Simulation summary

According to HSE06 hybrid DFT, the (010) surface plane of BiSeI (bismuth selenoiodide) (Pnma) (4.2 Å film) has a calculated bandgap energy of 2.78 eV. Experiment gives bulk BiSeI (Pnma) a band gap of 1.3 eV (experimental value quoted from Springer Materials). At the DFT (PBEsol) level, cubic barium zirconate shows a calculated bandgap energy of 3.16 eV. As measured, BaZrO3 (Pm-3m) has a band gap of 5.0 eV (perovskite, powder, optical spectroscopy). According to HSE06@PBE, hexagonal lithium iodate has a calculated bandgap energy of 4.96 eV. Experimentally, it has a band gap of 4.43 eV (experimental indirect gap at room temperature). According to optB86b-vdW, HfZr2N3 (Immm) has a calculated bandgap energy of 0.00 eV. According to revPBE, a (111)-oriented film of Ni3Fe (about 10 Å thick, with Pt for the outermost Ni) has a calculated bandgap energy of 0.00 eV. At the DFT-LDA level, the (110) surface plane of MnS (manganese sulfide) (Fm-3m) (8.5 Å film) shows a calculated bandgap energy of 0.00 eV. At the HSE06 hybrid DFT level, HfSnS2Se2 (Pm) shows a calculated bandgap energy of 0.19 eV. At the DFT (PBE) level, the Ni2Au3Al3(110) surface (P4mm) (6.9 Å film) shows a calculated bandgap energy of 0.00 eV. According to DFT-LDA, HfZrTaVTe8 (P2/m) has a calculated bandgap energy of 0.00 eV. At the GW (G₀W₀@PBE) level, zinc-blende germanium carbide (F-43m) shows a calculated bandgap energy of 2.23 eV. At the DFT (PBEsol) level, the NaCl-type indium phosphide(001) surface (8.3 Å film) shows a calculated bandgap energy of 0.00 eV. In experiments on bulk InP (phase not stated), the band gap is 1.35 eV (direct, approximate). According to HSE06@PBE, Mg2Sn3Ge3O8 (Pm) has a calculated bandgap energy of 1.38 eV. At the HSE06 hybrid DFT level, ordered Sc0.5In0.5N (P4/mmm) shows a calculated bandgap energy of 1.70 eV. At the PBE0@PBE level, the (11-20) surface of MgZnSSe (P3m1) (7.9 Å film) shows a calculated bandgap energy of 4.42 eV. At the HSE06@PBE level, SrAlGeH (P3m1) shows a calculated bandgap energy of 1.07 eV. At the HSE06@PBE level, a 2D sheet of AlB3N4 shows a calculated bandgap energy of 5.13 eV. According to HSE03, the wurtzite-derived magnesium germanium nitride(100) surface (13.8 Å film) has a calculated bandgap energy of 2.37 eV. As measured, MgGeN2 (Pna21) has a band gap of 4.28 eV (film, optical transmittance). At the PBE+D3(BJ) level, Ga2TeSe (P-3m1) shows a calculated bandgap energy of 0.40 eV. Experiment gives GaTe0.5Se0.5 (alloy, monoclinic, C2/m) a band gap of 1.8 eV (nanostructure, photoluminescence). At the HSE03 level, AlInGa6P4As4 (P1) shows a calculated bandgap energy of 1.78 eV. At the HSE06 hybrid DFT level, the ordered Ta0.5Nb0.5P(010) surface (Imm2) (6.7 Å film) shows a calculated bandgap energy of 0.00 eV. According to r2SCAN meta-GGA, the TiIrSi2(100) surface (Pmn21) (7.9 Å film) has a calculated bandgap energy of 0.00 eV. At the HSE06@PBE level, a 2D sheet of Sb2SeTe2 (Pm) (1 layer) shows a calculated bandgap energy of 1.05 eV. Experimentally, bulk Sb2SeTe2 (R-3m) has a band gap of 0.34 eV (296 K, optical transmission). At the HSE06@PBE level, ordered Sb2Se2.5S0.5 (Pmn21) shows a calculated bandgap energy of 1.24 eV. At the DFT (PBEsol) level, the ordered Ge0.5Si0.5O2(001) surface (P21/c) (4.7 Å film) shows a calculated bandgap energy of 4.25 eV.